DFT results

Compound; Space group; Case; Method; Remark; Result; lab value
alpha-ZrNBr; -; -; PBE+D3(BJ); -; hole effective mass (harmonic mean over directions) 0.702 mₑ; -
zinc-blende CdTe; F-43m; -; PET-OMat-S (machine-learned potential); without LO-TO splitting; highest-frequency Γ mode without LO–TO splitting 129 1/cm; highest zone-centre phonon = 141 cm⁻¹ (Raman scattering)
Fe4Ni3 intermetallic; Immm; under biaxial strain of -3.6% in the (001) plane; SevenNet-l3i5 (machine-learned potential); -; cell volume per atom 10.9 Å^3/atom; -
ordered Ga1.5Al0.5O3; Cm; under biaxial strain of -1.6% in the (100) plane; PBE; -; "unit-cell edge length a 12.58 angstrom; cell length b 3.007 angstrom; c 5.734 angstrom; theoretical density 5.215 g/cm³; mean nearest-neighbor separation 1.845 angstrom; shortest Ga nearest-neighbour distance 1.835 angstrom"; -